First-principles data

compound	space group	system	measured	functional	remark	net magnetization [μ_B/atom]
Rb3CrTe4	I-43m	-1.5% biaxial strain in the (001) plane, other dimensions held	-	WC	-	0.13
UGa2	P6/mmm	-	saturation moment per atom 0.98 μB (single crystal, 2 K, SQUID magnetometry)	DFT-r2SCAN	doubtful: the cell's symmetry or starting geometry may have kept it from a lower structure	0.94
MgFeIr2	Fm-3m	-	-	SOGGA	-	1.01
BiAgCuF8	Cm	-2.25% uniaxial strain along [100]	-	DFT-PBEsol	-	0.09
CoC4N2H4I2	Cmmm	-	-	rVV10	-	0.08
Ni3Pt2Mn	Pmmm	-	-	DFT-r2SCAN	-	1.10
FeCo2Ga	Fm-3m	-	saturation moment per atom 1.29 μB (at 4.2 or 5 K)	PBEsol+SOC	-	1.25
Ni5USi3	P4/mmm	-	-	DFT-HSE06	-	0.39
CrSb2	Pnn2	+2% uniaxial strain along [100]	unstrained CrSb2 (I4/mcm): saturation moment per atom 0.4 μB (saturation moment)	DFT-PBEsol	-	0.00
cubic SnCo2Nb	-	-	saturation moment per atom 0.13 μB (L2_1)	SCAN	-	0.75
Ba2UMnS6	Fm-3m	+1.5% uniaxial strain along [110]	-	DFT-PBEsol	-	0.50
Co2Ga2Se5	P-3m1	at 3 GPa	-	r2SCAN+rVV10	-	0.22
InMnVH6	P312	-	-	optB86b-vdW	-	0.11
SnCo4Fe3	P4/mmm	on the lattice of Fe3Co4Ge	-	TM	-	1.80
AlMnSi	P4/nmm	-	-	DFT-r2SCAN	-	0.62
Ru4MnSi3	I4/mmm	on the lattice of MnRu4Ge3	-	DFT-HSE06	-	0.00
Au7Co	I4/mmm	-	-	BEEF-vdW	-	0.00
PbMnF6	P-1	on the lattice of MnSnF6	-	DFT-r2SCAN	-	0.00
Fe2BaSb4O14	C2/c	-	-	HLE17	-	0.38
Cu4ZnCdO8	F-43m	-	-	DFT-PBEsol	-	0.46
cubic FeCsO2	-	-	-	DFT (LDA)	not the ground state	0.72
AlNiCl6	C2/m	-	-	DFT (LDA)	-	0.12
Ni2Co4Ir	R3m	-1% biaxial strain in the (0001) plane	-	DFT-r2SCAN	-	1.33
Fe3NiO6	Cmmm	-	-	DFT-PBEsol	not the ground state; doubtful: the cells may be in different spin or electronic states, so their differences needn't come from the stated change	0.45
Fe2Mn	Fmmm	+0.8% biaxial strain in the (001) plane	-	LDA (VWN)	-	1.61
FeGe2SeTe2	Immm	-	-	DFT-PBEsol	not the ground state	0.59
SnInCo	P4mm	at 4 GPa	-	DFT (LDA)	-	0.15
Pd2GdP2	I4/mmm	on the lattice of GdNi2P2	-	DFT-PBEsol	-	1.38
LiRu2Mn	R-3m	at 9 GPa	-	TASK	-	0.00
Fe2SrBa3Se9	P3m1	at 6 GPa	-	DFT (LDA)	not the ground state	0.04
CdErCsTe3	Cmcm	+1.5% uniaxial strain along [001]	-	DFT-PBEsol	-	0.45
FePd	R-3m	-	Fe0.5Pd0.5 (alloy, Fm-3m): saturation moment per atom 1.586 μB	LDA (VWN)	-	1.56